First-principles data

In experiments on MoNi4 (I4/m), the volume is 11.66 Å³/atom (diffraction). We ran PET-OMat-S (machine-learned potential) on tetragonal MoNi₄ (I4/m) and found that its volume is 11.6 Å³/atom.
We ran DFT-PBEsol on a neutral Ga vacancy (site 1 of 4) in Ga4Al2N5P (Cm) (36-atom cell) and found that its largest spin moment on one atom is 0.264 μB.
When monoclinic Rb₂S₃SeSrZn₂ (Cm) is calculated with evGW0@r2SCAN, the theoretical band gap is 3.93 eV.
When a neutral vacant Pt site in monoclinic PtSi₄Ti₃ (Pm) (32-atom supercell, referenced to the pure elements) is calculated with PET-MAD-S 1.6 (machine-learned potential), the defect formation energy is 1.73 eV.
In the lab, AlMn2V (Fm-3m) shows a saturation moment per atom of 0.485 μB (L21, 5 K). We ran DFT (r2SCAN) on Heusler AlMn₂V (Fm3̄m) (remark: doubtful) and found that its net moment is 1.08 μB/atom.
When rhombohedral Ca₆Eu (R3̄) is calculated with LDA (VWN), the net moment is 1.07 μB/atom.
We ran hybrid DFT (HSE06) on a neutral vacant Mo site (site 3 of 3) in monoclinic Mo₃N₇TaW₃ (Cm) (42-atom supercell, referenced to the pure elements) (remark: doubtful: it includes the strain energy of another functional's geometry) and found that its defect formation energy is -1.80 eV.
We ran DFT-PBEsol on tetragonal Nb₅W₂ (I4/mmm) and found that its density of states within about 0.4 eV of the Fermi level is 0.946 states/eV per atom.